| compound | space group | system | functional | remark | result | measured |
|---|---|---|---|---|---|---|
| P | P-3m1 | - | HSE06+D3(BJ) | doubtful: it relaxed to a cell whose proportions differ from the given one's by over 8% | calculated band gap 0.00 eV | P (black phosphorus, orthorhombic, Cmce): band gap = 0.34 eV (direct, bulk, approximate) |
| K2 S3 Se1 Ta2 | P3m1, No. 156 | - | DFT (PBEsol) | - | hole mass (harmonic mean over directions) 0.464 m_e; shear modulus (Hill average) 50.38 GPa; Young's modulus (Hill average) 124.2 GPa; elastic constant C11 150.0 GPa; elastic constant C12 47.55 GPa | - |
| cinnabar (mercury sulfide) | P3_221, No. 154 | under biaxial strain of +0.8% in the (11-20) plane | PBEsol+D3 | - | volume 20.4 Å³/atom | unstrained HgS (P3221): volume = 23.55 Å³/atom (diffraction) |
| Cd1 K1 Na1 Te2 | I-4m2, No. 119 | - | DFT (PBEsol) | - | volume 32.6 Å³/atom | - |
| molybdenum trisulfide (MoS3) | Pbcn, No. 60 | - | DFT (PBEsol) | - | lowest optical phonon at the zone centre (negative if imaginary) 13.32 cm⁻¹ | - |
| Pd1 S2 V1 | P-6m2, No. 187 | - | DFT (PBEsol) | - | formation energy -0.83 eV/atom | - |
| Sc6P3TeSe2 | C2/m | on the lattice of Sc6As3TeSe2 | r2SCAN meta-GGA | without LO-TO splitting | highest zone-center phonon frequency 342 cm-1 | - |
| As1 Au1 C2 Ta4 | P-6m2, No. 187 | - | PET-OMat-S (machine-learned potential) | - | formation energy -0.53 eV/atom | - |